DFT results

A 2D slab of AuPS₂ (Pm) (3 layers) was studied in LDA, where its cleavage energy equals 0.3 J/m2. Within B3PW91, a Nb_Y center in fergusonite-type yttrium vanadate (1 in 4) (remark: doubtful) is found to have a calculated widest gap near the Fermi level of 2.146 eV. Experiment gives undoped YVO4 (zircon, I41/amd) a band gap of 3.8 eV (single crystal, optical absorption and reflectance). AlIn2GaTeSeS2 (Pm) was studied in PBEsol, where its transverse speed of sound in a polycrystal equals 2.005 km/s and its elastic Debye temperature equals 228.6 K. A (110) slab of BaSr₄Ca (P4/mmm) (10.0 Å film) was studied in HSE06 (remark: doubtful: it includes the strain energy of another functional's geometry), where its surface energy equals 0.4 J/m2. Within HSE06, a neutral O vacancy (site 4 of 4) in YTiSi2O7 (C2) (33-atom cell) is found to have a calculated widest gap near the Fermi level of 3.030 eV, a calculated gap between filled and empty levels of 3.030 eV, a net spin moment of the cell of 3 μB and a largest spin moment on one atom of 0.783 μB. A Nb_V center in Ta₂V₃Mo (R3̄m) (1 in 12) was studied in r2SCAN, where its lattice constant a equals 5.118 Å, its lattice constant c equals 12.41 Å, its mean distance from the doped site to its 6 nearest neighbours equals 2.597 Å and its change in volume per atom equals 1.480 %. Within r2SCAN, a v_Cl⁰ center in Rb₅H₃Cl₂ (C2/m) (30-atom cell) is found to have a net spin moment of the cell of 1 μB and a largest spin moment on one atom of 0.015 μB. Nb₅Se₄ (I4/m) was studied in SCAN+rVV10, where its density of states within about 0.4 eV of the Fermi level equals 0.507 states/eV per atom. Within HSE06, La₄AgAuSi₄ (Cm) is found to have a calculated band gap of 0.0 eV. A (010) slab of yttrium disulfide (C2/m) (4.3 Å film) was studied in HISS+SOC, where its calculated smallest direct gap equals 3.562 eV. A (100) slab of LaAg₂Al₂ (I4/mmm) (4.5 Å film) was studied in r2SCAN, where its mean distance to the nearest neighbour equals 2.727 Å, its distance between the film's outermost nuclei equals 2.570 Å and its shortest distance between two atoms equals 2.629 Å. Sc₂ZrNiCu₂Al₂Ga (Amm2) was studied in r2SCAN, where its density equals 5.615 g/cm³, its mean distance to the nearest neighbour equals 2.586 Å, its lattice constant a equals 3.531 Å, its lattice constant b equals 11.93 Å, its lattice constant c equals 6.888 Å and its mean distance from Al to its 12 nearest neighbours equals 2.844 Å. Within v2-sregTM, a v_Se⁰ center (next to 1 Ga and 3 Mn) in CuMn₄GaSe₈ (I4̄m2) (28-atom cell) is found to have a density of states within about 0.4 eV of the Fermi level of 0.393 states/eV per atom, a spin polarisation near the Fermi level of 84.42 %, a net spin moment of the cell of 31.93 μB and a largest spin moment on one atom of 3.943 μB. Y₃ScO₆ (R3̄) was studied in PBEsol, where its formation energy equals -3.7 eV/atom. Within HSE06, Sc5In3N8 (Fmm2) is found to have a lattice constant a of 6.445 Å, a lattice constant b of 9.096 Å and a lattice constant c of 12.83 Å. SrMgZn₃O₅ (Cm) was studied in r2SCAN, where its volume equals 11 Å³/atom. Within HSE06, a film with its surfaces parallel to the (101) planes of LaRu₂Sb₂ (about 8 Å thick (on the ordered crystal's own axes)) is found to have a density of states within about 0.2 eV of the Fermi level of 0.556 states/eV per atom. ZrMoSe3Te (P3m1) was studied in HSE06, where its density of states within about 0.4 eV of the Fermi level equals 0.256 states/eV per atom. A (100) slab of CaLa₂As₂ (P4/mbm) (12.0 Å film) was studied in PET-OMat-S (machine-learned potential), where its surface energy equals 1.1 J/m2. Within PBEsol, a Rh_In center in TlSe-type In₀.₅Ga₀.₅Te (1 in 8) (remark: doubtful: the moment doesn't fit the electron count, so bands are partly filled on this k-mesh) is found to have a net spin moment of the cell of 1.166 μB and a largest spin moment on one atom of 0.801 μB. A (112̄0) slab of Mg₄Au₃Cu (R3̄m) (11.4 Å film) was studied in r2SCAN, where its surface energy equals 0.9 J/m2. A Sb_Te center (site 2 of 2) in NbWSe₃Te (P3m1) (1 in 6) was studied in r2SCAN+rVV10, where its density of states within about 0.4 eV of the Fermi level equals 0.535 states/eV per atom. Within rVV10, a v_Mg⁰ center (14-fold site) in Mg₃Pd₄Sb (R3̄m) (32-atom cell, from the pure elements) (remark: doubtful: it includes the strain energy of another functional's geometry) is found to have a formation energy of 1.7 eV. A (110) slab of NbNi₂Al (P4/mmm) (17.6 Å film) was studied in LDA (remark: doubtful: it includes the strain energy of another functional's geometry), where its surface energy equals 2.3 J/m2. Within r2SCAN+D3(BJ)-ATM, a v_Ir⁰ center (site 2 of 3) in La₂Ir₄CuGa₃ (P4̄m2) (30-atom cell) is found to have a density of states within about 0.4 eV of the Fermi level of 0.454 states/eV per atom. A Co_Mn center in MnPd₅S (P4/mmm) (1 in 4) was studied in optPBE-vdW (remark: doubtful: it includes the strain energy of another functional's geometry), where its substitution energy equals 1.3 eV. A neutral N vacancy (site 5 of 5) in Ga8N7P (Cm) (32-atom cell) was studied in HSE06, where its calculated widest gap near the Fermi level equals 1.357 eV and its calculated gap between filled and empty levels equals 0.000 eV. A (101̄1) slab of Ag₄In (R3̄m) (7.7 Å film) was studied in r2SCAN, where its surface energy equals 0.7 J/m2. Within r2SCAN, MnFePt2Ni12 (P4/mmm) (remark: doubtful: the average over energy may be far from the value at the Fermi level itself, and can even change the other way) is found to have a spin polarisation near the Fermi level of -64.89 %. Within SevenNet-l3i5 (machine-learned potential), SrCaAg2F8 (I422) is found to have a volume of 15 Å³/atom. Within PET-MAD-S 1.6 (machine-learned potential), K₂TeIBr₃ (Fmm2) is found to have a volume of 38 Å³/atom. Within r2SCAN, a Bi_Sn center (next to 4 S and 2 Te) in a sheet of ordered SnS₁.₅Te₀.₅ (1 in 12) is found to have a lattice constant a of 7.570 Å, a lattice constant b of 13.17 Å, a height between the outermost atoms of 3.836 Å, a mean distance from the doped site to its 6 nearest neighbours of 2.826 Å and a change in area per atom of 0.662 %.